Within DD-r2SCANH with spin-orbit coupling, CaGe(PO₄)₂ (space group C2/c, #15) is found to have a calculated band gap E_g of 8.7 eV. AgScTe2 (space group P-3m1) was studied in HSE06, where its calculated band gap E_g equals 0.8 eV. Within r2SCAN+rVV10, Rb3Pd2Sc3Se10 (space group Cm) (no spin) is found to have a calculated band gap E_g of 0.4 eV. Tl₂PdI₄Cl₂ (space group Pc, #7) was studied in HSE06, where its calculated band gap E_g equals 0.9 eV. Within PBE, Fe₂O₃ (space group P3₁21, #152) is found to have a calculated band gap E_g of 1.1 eV. In experiments on Fe2O3 (γ), the band gap is 2.25 eV. PtO2 (space group Pbcn) was studied in HSE06+D3, where its calculated band gap E_g equals 2.0 eV. Experiment gives PtO2 (P-3m1) a band gap of 1.3 eV (film, optical). Within HSE06, BaMgTaN3 (space group Imm2) is found to have a calculated band gap E_g of 1.9 eV. In₂W₃O₁₂ (space group P2/c, #13) was studied in DD-r2SCANH with spin-orbit coupling, where its calculated band gap E_g equals 5.2 eV. Within HSE06, IrSiSb (space group Pmn2₁, #31) is found to have a calculated band gap E_g of 0.0 eV. Within HSE06, Cs₂ThF₆ (space group P-3, #147) is found to have a calculated band gap E_g of 8.4 eV. BeB2CN4 (space group I-4) was studied in PBE, where its calculated band gap E_g equals 3.9 eV. NiBe₄Al (space group F-43m, #216) was studied in r2SCAN, where its calculated band gap E_g equals 0.0 eV. Within r2SCAN+rVV10, KLuTe2 (space group R-3m) is found to have a calculated band gap E_g of 1.6 eV. Within r2SCANh, Li₂In₂SiS₆ (space group Cc, #9) is found to have a calculated band gap E_g of 3.3 eV. Experiment gives Li2In2SiS6 (Cc) a band gap of 3.61 eV (powder). Pb2ZnF6 (space group I4/mmm) was studied in HSE06, where its calculated band gap E_g equals 5.6 eV. Cs₂TeF₆ (space group P3m1, #156) was studied in HSE06, where its calculated band gap E_g equals 5.8 eV.